DFT results

stannic oxide(0001) (P3121), 12.8 Å slab; DFT-PBE; E_vac − E_VBM 7.36 eV; vs experimental value: SnO2 (rutile, P42/mnm): ionisation energy 8.5 eV
S2Se4Sn3 (C2/m); SevenNet-0+D3(BJ) (machine-learned potential); ΔEf -0.45 eV/atom
SSe5Sn4Te2 (P3m1), Bi_Te (site 1 of 2), dopant: Bi, 25%; DFT-r2SCAN; average DOS within approximately ±0.4 eV of the Fermi level 0.280 states/eV per atom
AlAs4Ga3 (Pm-3m); DFT-PBEsol; enthalpy of mixing ΔH_mix from the Fm-3m end members AlAs and GaAs 4.851 meV per atom
GeNiPdSi(010) (P21/m), 5.1 Å slab; DFT-PBEsol; avg. NN distance rNN 2.286 Å; film thickness measured between the outermost atomic centers 3.392 Å; minimum distance between any two atoms 2.204 Å
silicon arsenide, sheet; PET-OMAD-S (machine-learned potential); ΔEf -0.06 eV/atom
Br2Cl4Rb2Sn (I4/mmm); DFT-PBEsol; maximum phonon frequency at Γ (simulation cell) 291.7 cm-1; enthalpy of mixing ΔH_mix from the Fm-3m end members Rb2SnBr6 and Rb2SnCl6 3.884 meV per atom
LiPt(11-20) (P-6m2), 5.5 Å slab; DFT (LDA) (remark: doubtful); average DOS within approximately ±0.2 eV of the Fermi level 0.276 states/eV per atom
TaV (P21/m); RPBE; average DOS within approximately ±0.2 eV of the Fermi level 1.544 states/eV per atom; average Fermi velocity 3.152 10⁵ m/s
Ge2Si(100) (C2/m), H-capped slab of thickness 5.9 Å; DFT-r2SCAN; film thickness t between the outermost non-hydrogen atom centers 3.920 Å; minimum interatomic distance excluding H atoms 2.385 Å
LaY (P63/mmc), (10-10) surface, 6.4 Å film; DFT-r2SCAN; average DOS within approximately ±0.2 eV of the Fermi level 1.549 states/eV per atom
cadmium selenide, (10-10) film, thickness: approx. 11 Å; DFT (LDA); lattice parameter a 4.241 Å; b-axis length 6.931 Å; avg. NN distance rNN 2.552 Å; vertical distance between the top and bottom atoms 9.067 Å
NiIrSi2 (Pmn21), (100) surface, 5.2 Å film; vdW-DF-cx; average DOS within approximately ±0.2 eV of the Fermi level 0.441 states/eV per atom
Ta3VO10 (Pm), N substituting for O (site 6 of 10), 10% N; WC; net spin magnetization integrated over the cell 1 μ_B; largest local spin magnetic moment μ_spin 0.884 μ_B
rocksalt lithium bromide(001), 13.8 Å slab; HSE06@PBE; E_vac − E_VBM 7.40 eV
FeB-type NiY(001), 11.0 Å slab; DFT-PBEsol (remark: doubtful: it includes the strain energy of another functional's geometry); E_surf 1.41 J m⁻²
HfTiN2 (P4/mmm), (110) surface, 6.6 Å film; DFT (LDA); average DOS within approximately ±0.2 eV of the Fermi level 0.420 states/eV per atom
GeO8SiZr2 (I-4); DFT-PBEsol; CBM effective mass 1.64 m_0
Ga2CO (P3m1), (11-20) surface, 8.3 Å film; DFT-r2SCAN (remark: doubtful); average DOS within approximately ±0.2 eV of the Fermi level 0.076 states/eV per atom
titanium nitride fluoride (I41md), In_Ti, 1 of 10 replaced; DFT (LDA) (remark: doubtful: the moment doesn't fit the electron count, so bands are partly filled on this k-mesh); net spin magnetization integrated over the cell 0.873 μ_B; largest local spin magnetic moment μ_spin 0.237 μ_B
SSe3Sn2, sheet; DFT-PBE; lattice parameter a 7.651 Å; vertical distance between the top and bottom atoms 3.225 Å
potassium triselenide (Cc), Se_i^{0}, 30 atoms per supercell; DFT-r2SCAN; max. displacement of host atoms 2.317 Å
AlInN2 (Cm), As_N (site 4 of 4), 1 of 16 replaced; DFT-PBE; calculated occupied-unoccupied gap 0.000 eV
Tl2As2TiS6 (P-3), (10-10) surface, 17.2 Å film; PW91; calculated direct band gap 1.125 eV
3R-niobium disulphide (R3m); PBE+D3(BJ); average volume per atom 18.4 Å³/atom
Mo3Se2Te6W, W_Te^{0} (site 3 of 6) in a sheet, 24-atom cell, μi = μi(pure element); DFT-r2SCAN (remark: doubtful: it includes the strain energy of another functional's geometry); defect formation energy 3.87 eV
Mo3CrN4 (P-3m1), In substituting for Cr, 1 in 4; DFT-r2SCAN; average DOS within approximately ±0.4 eV of the Fermi level 0.436 states/eV per atom
Cl4MgZn (P2/m), Mg_Zn^{0}, 24 atoms per supercell; HSE06@PBE; calculated maximum bandgap in the neighbourhood of the Fermi energy 6.000 eV; calculated occupied-unoccupied gap 6.000 eV
SnCd2Se2Te (P3m1); DFT-PBEsol; average DOS within approximately ±0.4 eV of the Fermi level 0.140 states/eV per atom
AlSb (F-43m); LAK (remark: doubtful: it includes the strain energy of another functional's geometry); ΔEf -0.23 eV/atom; vs experimental value: formation enthalpy -50.2 kJ/mol
Au4In2Rb (I4/mcm), V_In^{0}, 28-atom cell, μi = μi(pure element); r2SCAN+D4 (remark: doubtful: it includes the strain energy of another functional's geometry); defect formation energy 1.64 eV
4H-tin(IV) selenide (P63mc), sheet, 3L; RPBE+D3; energy of cleavage 0.28 J m⁻²